DFT results

| Formula | Symmetry | Case | Method | Remark | Result | measured |
|---|---|---|---|---|---|---|
| cubic CsPbCl3 | - | (111) plane strained biaxially by -0.8% | GW (G₀W₀@PBE) | - | theoretical direct band gap 3.143 eV | - |
| trigonal Zr4Al2CN | P-3m1, #164 | - | GGA-PBE | - | density of states within about 0.2 eV of the Fermi energy 0.379 states/eV per atom | - |
| SnWO5 | Pm | at 8 GPa | GGA-PBE | - | mean atomic volume 13.0 Å³/atom | - |
| trigonal TaHfSi | P3_212, #153 | - | r2SCAN meta-GGA | - | mean atomic volume 17.6 Å³/atom | - |
| orthorhombic Sr2OCl2 | Cmmm, #65 | under 1.5 GPa pressure | GGA-PBE | doubtful | orientationally averaged effective hole mass (harmonic average) 2.119 m_0 | - |
| InGaAl3P5 | Imm2 | +1.2% biaxial strain in the (010) plane | PET-OMat-S (machine-learned potential) | - | strain energy 3.098 meV/atom; direction-averaged in-plane stress σip (positive for tension) 1.872 GPa | - |
| cubic Cr3Si | Fm-3m, #225 | - | SevenNet-l3i5 (machine-learned potential) | - | isotropic shear modulus μ (Hill approximation) 55.14 GPa; Hill-averaged Young's modulus 152.7 GPa; C11 257.2 GPa; C12 201.5 GPa; C44 86.90 GPa; ν_VRH 0.384 | Cr3Si (Pm-3n): shear modulus 137 GPa, Young's modulus 351 GPa, Poisson's ratio 0.286 |
| rhombohedral Ga6AlSb7 | R3, #146 | - | SevenNet-l3i5 (machine-learned potential) | without LO-TO splitting | highest phonon wavenumber at q = 0 (without LO–TO splitting) 261 cm^-1 | - |
| YLuTa2O8 | C2 | +1% uniaxial strain along [010] | r2SCAN meta-GGA | - | theoretical direct band gap 4.745 eV | - |
| trigonal HfSeTe | P3m1, #156 | - | PBE+D3(BJ) | - | ρ 8.025 g cm⁻³; average nearest-neighbor distance ⟨dNN⟩ 2.736 Å; cell parameter a 3.797 Å; c-axis lattice parameter 6.380 Å; average Hf-site bond length (6 nearest neighbors) 2.772 Å | - |
| Ba2FeNiO6 | P4/mmm | - | PET-OMat-S (machine-learned potential) | without LO-TO splitting | highest phonon wavenumber at q = 0 (without LO–TO splitting) 456 cm^-1 | - |
| tetragonal Sr2Fe2OS2F2 | I4/mmm, #139 | +2% uniaxial deformation along [100] | PET-OMat-S (machine-learned potential) | - | strain energy 2.257 meV/atom; tension-positive uniaxial stress 2.070 GPa | - |
| trigonal Pb6S3SeTe2 | P3m1, #156 | - | GGA-PBEsol | - | theoretical direct band gap 0.784 eV | - |
| rhombohedral ordered Ga0.6Al0.4N | R3m, #160 | (0001) plane strained biaxially by +0.75% | r²SCAN+rVV10 | - | electron effective mass m* 0.22 m_0 | - |
| Ti3GeO8 | P3m1 | -1% biaxial strain in the (11-20) plane | GGA-PBEsol | - | cell parameter a 5.824 Å; c-axis lattice parameter 9.466 Å; ρ 2.032 g cm⁻³; average nearest-neighbor distance ⟨dNN⟩ 1.778 Å; minimum first-shell distance around O 1.751 Å; distance from O to its farthest first-shell neighbor 1.805 Å | - |
| orthorhombic IrCoSi2 | Pmn2_1, #31 | - | MACE-MPA-0 (machine-learned potential) | doubtful: it relaxed to a cell whose proportions differ from the given one's by over 8% | lowest ω_opt(Γ) (< 0 if imaginary) 92.93 cm^-1 | - |
| rhombohedral Pb5C3Ge2 | R3m, #160 | - | TPSS | - | density of states within about 0.2 eV of the Fermi energy 0.280 states/eV per atom | - |
| hexagonal AlCu | P-6m2, #187 | +2% uniaxial deformation along [1-100] | EAM (force field) | - | strain energy 1.861 meV/atom; tension-positive uniaxial stress 2.213 GPa | - |
| rhombohedral FeNi3Si4 | R3, #146 | - | GGA-PBEsol | - | ρ 6.545 g cm⁻³; average nearest-neighbor distance ⟨dNN⟩ 2.322 Å; cell parameter a 6.276 Å; c-axis lattice parameter 7.683 Å; average Ni-site bond length (13 nearest neighbors) 2.540 Å | - |
| orthorhombic NiAg2Al5 | Pmm2, #25 | - | GGA-PBE | - | mean atomic volume 15.8 Å³/atom | - |
| monoclinic In3V3N8 | Pm, #6 | (001) plane strained biaxially by +3.6% | PET-OMAD-S (machine-learned potential) | - | strain energy 15.22 meV/atom; direction-averaged in-plane stress σip (positive for tension) 4.739 GPa | - |
| rhombohedral Na2MgC2O6 | R-3, #148 | under 5 GPa pressure | r2SCAN meta-GGA | - | theoretical VBM–CBM gap 5.35 eV | - |
| h-BN | - | -2.4% uniaxial deformation along [1-100] | rev-vdW-DF2 | - | electron effective mass m* 0.52 m_0 | - |
| TiMoCoAl5 | P4/mmm | +1.5% uniaxial strain along [100], other dimensions held | r2SCAN meta-GGA | - | theoretical VBM–CBM gap 0.00 eV | - |